When orthorhombic Mo4Ta3Ti (Cmm2, #35) ((010) biaxial strain, ε = +0.5%) is calculated with EAM (force field), the V/N is 16.7 Å³ per atom.

When WTiSe2Te2 (P-6m2) (+0.5% biaxial strain in the (0001) plane) is calculated with rev-vdW-DF2, the cell length a is 3.538 angstrom, the lattice parameter c is 13.15 angstrom, the theoretical density is 7.508 g/cm3, the mean nearest-neighbour (NN) spacing is 2.666 angstrom, the smallest first-neighbour distance of titanium is 2.590 angstrom and the distance from titanium to the furthest atom in its first coordination sphere is 2.590 angstrom.

When tetragonal Ag4BClN2 (P4/mmm, #123) is calculated with MACE-MPA-0 (machine-learned potential), the frequency of the lowest Γ-point optical mode (negative values denote imaginary frequencies) is 42.27 cm^-1.

We ran PW91 on wurtzite zinc telluride and found that its electron effective mass is 0.08 mₑ. Experiment gives ZnTe (phase not stated) an electron mass of 0.122 m_e (3.5 K, cyclotron resonance).

When Li2ZnAl (Fm-3m) is calculated with DFT (PBE), the frequency of the lowest Γ-point optical mode (negative values denote imaginary frequencies) is 130.9 cm^-1.

We ran DFT (PBEsol) on trigonal sodium cobalt oxide (P-3m1, #164) (remark: doubtful) and found that its computed direct band gap is 0.920 eV.

When tetragonal CuMnN2Rb (P-4m2, #115) is calculated with MACE-MPA-0 (machine-learned potential) (remark: without LO-TO splitting), the maximum zone-center phonon frequency (no LO-TO splitting) is 471 cm^-1.

When trigonal magnesium germanium nitride (P3m1, #156) ((0001) biaxial strain, ε = -2.25%) is calculated with MACE-MPA-0+D3(BJ) (machine-learned potential), the elastic strain energy is 11.23 meV per atom and the average in-plane normal stress (+ tensile, − compressive) is -6.713 GPa.

When C (Fd-3m) (+1.5% biaxial strain in the (001) plane) is calculated with DFT (PBEsol), the theoretical density is 3.464 g/cm3, the mean nearest-neighbour (NN) spacing is 1.552 angstrom, the smallest first-neighbour distance of carbon is 1.552 angstrom, the distance from carbon to the furthest atom in its first coordination sphere is 1.552 angstrom and the perpendicular strain ε_⊥ along the (001) normal is -0.386 %. Experiment gives unstrained C (cubic, Fd-3m) a density of 3.51 g/cm³.

When orthorhombic Co3Fe2Ni3 (Pmc2_1, #26) is calculated with DFT (LDA), the computed bandgap energy is 0.00 eV.

When tetragonal ordered Ta0.5Nb0.5Co3 (P4/mmm, #123) (uniaxial strain ε = +2.4% along [001]) is calculated with MACE-MPA-0 (machine-learned potential), the elastic strain energy is 4.807 meV per atom and the uniaxial stress σ (positive in tension) is 5.294 GPa.

We ran hybrid DFT (HSE06) on a two-dimensional structure of PtS4Sn (under an in-plane biaxial strain of +0.5%) and found that its ionization energy is 6.85 eV.

When Co2B (I4/mcm) (+1.5% biaxial strain in the (001) plane) is calculated with DFT (PBE), the perpendicular strain ε_⊥ along the (001) normal is -1.615 %.

When monoclinic BiGeSbTe4 (P2/m, #10) ((100) biaxial strain, ε = +1%) is calculated with DFT (PBE), the distance from tellurium to the furthest atom in its first coordination sphere is 3.385 angstrom.

When Sc3InN4 (P4/mmm) (+1% uniaxial strain along [100]) is calculated with DFT (PBEsol), the computed direct band gap is 0.201 eV.

We ran DFT (r2SCAN) on rhombohedral ordered Hg0.5Zn0.5Te (R3m, #160) and found that its elastic constant C33 is 81.17 GPa, its elastic constant C44 is 16.30 GPa, its isotropic Poisson ratio (VRH) is 0.320, its longitudinal wave velocity of the polycrystalline aggregate is 3.171 km s⁻¹, its polycrystalline transverse sound velocity is 1.633 km s⁻¹ and its Debye temperature from elastic constants is 171.6 K.

We ran DFT (PBEsol) on hexagonal CuNi (P-6m2, #187) ((0001) biaxial strain, ε = -1%) (remark: doubtful) and found that its perpendicular strain ε_⊥ along the (0001) normal is 0.666 %.

We ran DFT (PBEsol) on orthorhombic lead sulfate (Pmn2_1, #31) and found that its electron effective mass is 0.76 mₑ.

When rock-salt VN (Fm-3m) is calculated with DFT (PBE), the V/N is 8.7 Å³ per atom. In experiments on VN (Fm-3m), the volume is 8.82 Å³/atom (293 K, diffraction).

We ran PET-OMat-S (machine-learned potential) on hexagonal MoRuSi (P-62m, #189) and found that its frequency of the lowest Γ-point optical mode (negative values denote imaginary frequencies) is 91.56 cm^-1.

We ran DFT (PBE) on Mg5S4Se (I-4m2) (remark: doubtful: it includes the strain energy of another functional's geometry) and found that its formation energy from the elements is -1.39 eV atom⁻¹.

We ran DFT (LDA) on FeNiO2 (C2/m) (-1% uniaxial strain along [010]) and found that its total magnetic moment per atom is 0.00 μ_B/atom.

We ran MACE-MPA-0 (machine-learned potential) on tetragonal Al2Ru (I4/mmm, #139) (uniaxial strain ε = -1% along [100]) (remark: without LO-TO splitting) and found that its maximum zone-center phonon frequency (no LO-TO splitting) is 420 cm^-1.

We ran DFT (PBE) on rhombohedral lithium niobate (R3, #146) (R3-ordered, unlike-pair fraction 43%) (remark: doubtful: it includes the strain energy of another functional's geometry) and found that its energy relative to the ordered R3c structure is 121.5 meV per atom.